## ZrSnCl8 in P2
PBE+D3(BJ) results
K_0: 11 GPa

## HfSnS4 in P-3m1, +2.4% biaxial strain in the (0001) plane
PBE+D3(BJ) results
calculated E_g (direct): 1.707 eV

## Zn3S2Se in P3m1
GGA-PBEsol results
static ε_r: 9.3

## Ca2H2ClBr in P4mm, -3% biaxial strain in the (001) plane
HSE06 results
calculated E_g: 5.09 eV

## PbSi7C8 in P3m1
MACE-MPA-0+D3(BJ) (machine-learned potential) results
cell volume per atom: 11.3 A^3/atom

## Ge11Sn in P3m1
revPBE+SOC results
remark: doubtful: it includes the strain energy of another functional's geometry
enthalpy of formation: 0.04 eV per atom

## TaO2 in Pa-3
GGA-PBEsol results
cell volume per atom: 10.6 A^3/atom
measured: TaO2 (I41/a): volume = 11.31 Å³/atom (diffraction)

## antiperovskite Sr3SnO
r²SCAN results
shear modulus (VRH average): 39.86 GPa
VRH-averaged elastic modulus E: 94.02 GPa
elastic tensor component C11: 98.05 GPa
elastic tensor component C12: 24.28 GPa
elastic tensor component C44: 41.98 GPa
ν (Hill average): 0.179

## GeSn2 in P-3m1, at 4.5 GPa
GGA-PBEsol results
DOS within ~0.2 eV of E_F: 0.088 states/eV per atom

## NbCoSn half-Heusler, +1.5% biaxial strain in the (001) plane, other dimensions held
GGA-PBEsol results
lowest q = 0 optical phonon frequency ν_opt (minus sign if imaginary): 196.9 1/cm

## WMoS4, sheet, +2.25% biaxial strain in its plane
HSEsol results
calculated E_g (direct): 2.116 eV

## Hf2TaNb2C5 in C2/m
r²SCAN results
length of lattice vector a: 10.64 Å
length of lattice vector b: 3.202 Å
lattice constant c: 7.858 Å
crystallographic density D_x: 11.17 g/cc
average nearest-neighbor distance ⟨d_NN⟩: 2.252 Å
β (conventional cell): 119.5 deg

## LiCuHf4S8 in F-43m
GGA-PBEsol results
cell volume per atom: 19.5 A^3/atom

## wurtzite AlAs, -3% biaxial strain in the (0001) plane
LDA results
remark: without LO-TO splitting
highest-frequency Γ mode without LO–TO splitting: 379 1/cm
measured: unstrained AlAs (zinc blende, F-43m): highest zone-centre phonon = 363 cm⁻¹ (Raman)

## TaMoSe4, two-dimensional (2D) nanosheet, on the lattice of TaMoS4
RPBE results
calculated E_g: 0.00 eV

## AuIn2 in Fm-3m
GGA-PBE results
K_0: 58 GPa

## Zr3CN2 in P-3m1, -0.75% biaxial strain in the (11-20) plane
PET-OMat-S (machine-learned potential) results
cell volume per atom: 12.3 A^3/atom

## MnSO4 in Cmcm
LAK results
net spin moment: 0.83 μB per atom

## Mn3Ge in P6_3/mmc
LDA results
remark: doubtful: it includes the strain energy of another functional's geometry
enthalpy of formation: 0.03 eV per atom

## CuAu-ordered InGaP2
HSE06+D3(BJ) results
calculated E_g: 1.61 eV
measured: InGaP2 (phase not stated): band gap = 1.8 eV

## In2GaSeS3 in P3m1, at 4.5 GPa
PBE+D3 results
DOS within ~0.2 eV of E_F: 0.443 states/eV per atom

## PbSrZr2O6 in Cmmm
LDA results
enthalpy of formation: -3.26 eV per atom

## InAl3AsP3 in Cm
r²SCAN results
P-site bond length averaged over the 4 nearest neighbours: 2.429 Å

## Ta3TiSi8 in C222, +2.4% uniaxial strain along [010]
r²SCAN results
DOS within ~0.4 eV of E_F: 0.286 states/eV per atom
total energy per atom referenced to zero strain: 7.431 meV atom⁻¹
applied uniaxial stress (σ > 0 for tension): 7.023 GPa

## GeSSe in P3m1, on the lattice of SnSSe
PBE+D3(BJ) results
lowest q = 0 optical phonon frequency ν_opt (minus sign if imaginary): 126.2 1/cm

## ZrWSe2Te2 in P2/m
r²SCAN+rVV10 results
DOS within ~0.2 eV of E_F: 0.513 states/eV per atom

## InTaO4 in Cmmm, +2% biaxial strain in the (100) plane, other dimensions held
GGA-PBE results
lowest q = 0 optical phonon frequency ν_opt (minus sign if imaginary): -109.8 1/cm
orientationally averaged electronic relative permittivity ε_r,∞: 5.095
isotropically averaged refractive index n(λ → ∞): 2.257

## NbCu in R-3m
PET-OMat-S (machine-learned potential) results
cell volume per atom: 15.6 A^3/atom

## K2AgCl3 in P-3m1
LDA results
cell volume per atom: 24.4 A^3/atom

## PtCo2Pd5 in Pm
GGA-PBEsol results
net spin moment: 0.72 μB per atom

## SnGeS2 in Pmn2_1, +3.6% shear strain between [001] and [100]
rev-vdW-DF2 results
harmonic mean of the directional hole effective masses: 0.322 m₀
total energy per atom referenced to zero strain: 3.777 meV atom⁻¹
σ_shear: 1.480 GPa

## In3SbSe6, sheet, on the lattice of Bi3SbSe6
HSE03 results
remark: doubtful
VBM depth below vacuum: 5.98 eV